When Li2ZnTi3O8 [P213] (+1.6% biaxial strain in the (001) plane) is calculated with PET-MAD-S 1.6 (machine-learned potential), the volume is 10.5 Å³ per atom. We ran optPBE-vdW on Hg$_{4}$ZnSe$_{4}$Te [#44] and found that its volume is 31.0 Å³ per atom. We ran SCAN+rVV10 on post-perovskite MgGeO3 [Cmcm] (at 8 GPa) and found that its electron effective mass is 0.32 electron masses. We ran PBEsol+DMFT on Ba$_{2}$PrRuO$_{6}$ [#123] (+3% uniaxial strain parallel to [100]) and found that its largest lasting moment of a d shell in the paramagnet is 2.216 μB and its largest instantaneous moment of a d shell is 2.561 μB. When LaMgBi$_{2}$ [#139] is calculated with HSE06 hybrid DFT, the volume is 30.1 Å³ per atom. We ran DFT-LDA on C$_{2}$Cl$_{4}$N$_{3}$P [#63] (-3% uniaxial strain parallel to [001]) (remark: doubtful) and found that its hole mass (harmonic mean over directions) is 2.299 m_e. In experiments on LaGaO3 (Pnma), the volume is 11.74 Å³/atom (diffraction). We ran mBEEF on cubic perovskite lanthanum gallate and found that its volume is 11.6 Å³ per atom. When Mn$_{7}$PdN$_{2}$ [#123] is calculated with DFT (PBEsol) (remark: not the ground state; doubtful), the formation energy is -0.25 eV per atom. When InAlS$_{2}$ [#122] is calculated with HSE06 hybrid DFT, the volume is 25.0 Å³ per atom. We ran SCAN+rVV10 on Hf4Ir3RhPt4Zn4 [P-43m] and found that its formation energy is -0.89 eV per atom. When Sn$_{2}$Ge$_{3}$C [#156] is calculated with DFT (PBEsol), the volume is 22.3 Å³ per atom. We ran MACE-MPA-0 (machine-learned potential) on MnCo3 [P4/mmm] and found that its elastic constant C44 is 134.3 GPa and its Poisson's ratio (Hill average) is 0.328. As measured, VO2 (P21/c) has a formation enthalpy of -714.1 kJ/mol (298 K). We ran RPA@r2SCAN on vanadium dioxide (VO$_{2}$) [#225] and found that its formation energy is -2.17 eV per atom. We ran DFT (PBEsol) on Ga$_{3}$AlPAs$_{3}$ [#156] (+1% biaxial strain parallel to (10$\bar{1}$0)) and found that its volume is 22.4 Å³ per atom. When Ti$_{2}$MnCdC [#139] (with the lattice vectors of Sc$_{2}$MnCdC) is calculated with GAM, the density of states within about 0.4 eV of the Fermi level is 1.043 states/eV per atom and the largest spin moment on one atom is 3.599 μB. We ran r2SCAN meta-GGA on AuCu$_{2}$GaS$_{4}$ [#121] and found that its volume is 19.1 Å³ per atom. When C20H20F6O4PS12 (P-1) at ambient pressure is measured, the volume is 12.20 Å³/atom (293 K, diffraction). We ran r2SCAN+D3(BJ) on C$_{20}$H$_{20}$F$_{6}$O$_{4}$PS$_{12}$ [#2] (external pressure of 1.5 GPa) and found that its volume is 10.8 Å³ per atom. We ran r2SCAN meta-GGA on V$_{2}$Si$_{5}$C$_{7}$ [#160] and found that its magnetic moment is 0.12 μB per atom. We ran DFT-LDA on MnPt$_{3}$Ni$_{4}$ [#123] (remark: not the ground state; doubtful: the cell isn't fully relaxed) and found that its volume is 12.1 Å³ per atom. We ran r2SCAN meta-GGA on Ni8CuAu3 [P-6m2] (at 6 GPa) (remark: doubtful) and found that its magnetic moment is 0.39 μB per atom. When Ca2NiCd3Ga4 [P-4m2] is calculated with r2SCAN+rVV10 (remark: doubtful), the density of states within about 0.2 eV of the Fermi level is 0.424 states/eV per atom. We ran HSE06 hybrid DFT on In3BN4 [Imm2] and found that its calculated band gap is 0.94 eV. When TiNiCu$_{4}$Al$_{2}$ [#47] (-2% biaxial strain parallel to (010)) is calculated with HSEsol, the calculated band gap is 0.00 eV. When LaYRu$_{2}$CSi$_{2}$ [#8] is calculated with r2SCAN meta-GGA, the density of states within about 0.2 eV of the Fermi level is 0.402 states/eV per atom. When CdAlAsTe [R3m] (on the lattice of CdAlSbTe) is calculated with HSE12, the calculated smallest direct gap is 0.858 eV. When CaPd$_{5}$AlGa [#65] is calculated with DFT (PBEsol), the density of states within about 0.4 eV of the Fermi level is 0.343 states/eV per atom and the energy relative to the I4mm order is 0.148 meV/atom. When α-PbO2-type magnesium hydride is calculated with r2SCAN meta-GGA, the electron effective mass is 0.53 electron masses. When Mg$_{2}$YBiO$_{6}$ [#146] is calculated with DFT-LDA (remark: doubtful), the hole mass (harmonic mean over directions) is 3.399 m_e. We ran HSE06 hybrid DFT on Ni$_{3}$GeSe$_{4}$ [#38] and found that its calculated band gap is 0.00 eV. We ran SevenNet-l3i5 (machine-learned potential) on MgSc$_{2}$HfO$_{6}$ [#148] and found that its formation energy is -3.29 eV per atom. We ran PET-OMat-S (machine-learned potential) on Ti$_{2}$Co$_{2}$Ag [#127] and found that its volume is 14.1 Å³ per atom. We ran DFT (PBEsol) on Hf$_{5}$Fe$_{4}$Al [#123] and found that its density of states within about 0.2 eV of the Fermi level is 0.582 states/eV per atom, its largest spin moment on one atom is 0.613 μB, its magnetocrystalline anisotropy (positive for an easy axis) is -0.005 meV/atom, its magnetocrystalline anisotropy per volume (positive for an easy axis) is -0.050 MJ/m³, its orbital moment of the most magnetic element is 0.009 μB and its shear modulus (Hill average) is 61.62 GPa.